Simulation summary

* NiCo2Ge2 (space group P3m1, no. 156): DFT-HSE06 (remark: without LO-TO splitting) top zone-centre optical mode 364 cm⁻¹
* ScTiCo4 (space group F-43m, no. 216): DFT-PBEsol (remark: without LO-TO splitting) top zone-centre optical mode 362 cm⁻¹
* V2Pb (space group I4/mmm), on the lattice of Ta2Pb: PET-OMat-S (machine-learned potential) (remark: without LO-TO splitting) top zone-centre optical mode 215 cm⁻¹
* LaZr2Ir2 (space group I4/mmm), at 3 GPa: DFT-HSE06 (remark: without LO-TO splitting) top zone-centre optical mode 236 cm⁻¹
* AgZn2InO4 (space group I-42m, no. 121): DFT-PBEsol (remark: without LO-TO splitting) top zone-centre optical mode 553 cm⁻¹
* Ru4Al3Si (space group Pmmm, no. 47): DFT-PBEsol (remark: without LO-TO splitting) top zone-centre optical mode 369 cm⁻¹
* FeB-type HfSi (space group Pnma), +1.12% shear strain between [010] and [100]: DFT-r2SCAN (remark: without LO-TO splitting) top zone-centre optical mode 409 cm⁻¹
* Hg4ZnS4Se (space group R3m): Stillinger-Weber (force field) (remark: without LO-TO splitting) top zone-centre optical mode 406 cm⁻¹
* Ti3TaIn2 (space group P4/mmm), at 10 GPa: DFT-HSE06 (remark: without LO-TO splitting) top zone-centre optical mode 280 cm⁻¹
* LaOsSi3 (space group I4mm, no. 107), biaxially strained by -2% in the (001) plane: PET-OMat-S (machine-learned potential) (remark: without LO-TO splitting) top zone-centre optical mode 401 cm⁻¹
* K2HSCl (space group P21/m): DFT-PBEsol (remark: without LO-TO splitting) top zone-centre optical mode 2573 cm⁻¹
* In2SnS (space group R-3m): HSE03 (remark: without LO-TO splitting) top zone-centre optical mode 126 cm⁻¹
* Ga2TeSe (space group P4mm): MACE-MPA-0 (machine-learned potential) (remark: without LO-TO splitting) top zone-centre optical mode 163 cm⁻¹
* LuAu2AgGa2 (space group P-3m1, no. 164): DFT-PBEsol (remark: without LO-TO splitting) top zone-centre optical mode 186 cm⁻¹
* In2N (space group R-3m, no. 166): DFT-HSE06 (remark: without LO-TO splitting) top zone-centre optical mode 311 cm⁻¹
* Ge4S7Te (space group Pm): r2SCAN+D3(BJ) (remark: without LO-TO splitting) top zone-centre optical mode 397 cm⁻¹
* MgLa2SnO6 (space group R-3, no. 148), +1.6% [0001] uniaxial strain: optPBE-vdW (remark: without LO-TO splitting) top zone-centre optical mode 636 cm⁻¹ [experiment: unstrained MgLa2SnO6 (P21/c): highest zone-centre phonon = 668.6 cm⁻¹ (powder, Raman)]
* Au2Ga2S3Se (space group C2, no. 5): DFT-PBEsol (remark: without LO-TO splitting) top zone-centre optical mode 344 cm⁻¹
* VPd2Ag (space group P4/mmm, no. 123): PET-OMAD-S (machine-learned potential) (remark: without LO-TO splitting) top zone-centre optical mode 271 cm⁻¹
* Mg2La2Au2Si3Ge (space group C2, no. 5): PET-MAD-S 1.6 (machine-learned potential) (remark: without LO-TO splitting) top zone-centre optical mode 377 cm⁻¹
* Sr2ZnTe2F2 (space group P-4m2, no. 115), under biaxial strain of +3.6% in the (100) plane, other dimensions fixed: DFT-r2SCAN (remark: without LO-TO splitting) top zone-centre optical mode 260 cm⁻¹
* In3B2P2As3 (space group R3m): DFT-PBEsol (remark: without LO-TO splitting) top zone-centre optical mode 699 cm⁻¹
* Ta2NbV3Mn6 (space group Cmmm), +3% biaxial strain in the (010) plane: DFT-r2SCAN (remark: without LO-TO splitting) top zone-centre optical mode 326 cm⁻¹
* MgGeO3 ilmenite, biaxially strained by +3% in the (10-10) plane: MACE-MPA-0+D3(BJ) (machine-learned potential) (remark: without LO-TO splitting) top zone-centre optical mode 653 cm⁻¹ [experiment: unstrained MgGeO3 (R-3): highest zone-centre phonon = 719 cm⁻¹ (powder, 293 K, Raman spectroscopy)]
* Hg6ZnS2Se5 (space group R3m, no. 160), cell parameters taken from Cd6ZnS2Se5: PET-OMAD-S (machine-learned potential) (remark: without LO-TO splitting) top zone-centre optical mode 266 cm⁻¹
* BaSrCaB2O6 (space group Cm): DFT-r2SCAN (remark: without LO-TO splitting) top zone-centre optical mode 1252 cm⁻¹
* Y2ZrZn (space group P4mm): DFT-PBEsol (remark: without LO-TO splitting) top zone-centre optical mode 167 cm⁻¹
* Sc4Zr2Bi2ON (space group I4/mmm, no. 139): DFT-PBEsol (remark: without LO-TO splitting) top zone-centre optical mode 472 cm⁻¹
* Hg3ZnSTe3 (space group R3m), +1.2% biaxial strain in the (11-20) plane: DFT-PBEsol (remark: without LO-TO splitting) top zone-centre optical mode 261 cm⁻¹
* MgCd3S3Se (space group P3m1, no. 156), at a pressure of 3 GPa: DFT-r2SCAN (remark: without LO-TO splitting) top zone-centre optical mode 338 cm⁻¹
* BaLaZn2Si2 (space group P-3m1, no. 164), under biaxial strain of +2% in the (0001) plane, other dimensions fixed: SevenNet-l3i5 (machine-learned potential) (remark: without LO-TO splitting) top zone-centre optical mode 216 cm⁻¹
* MgCdZn2Te4 (space group R3m): DFT-PBEsol (remark: without LO-TO splitting) top zone-centre optical mode 275 cm⁻¹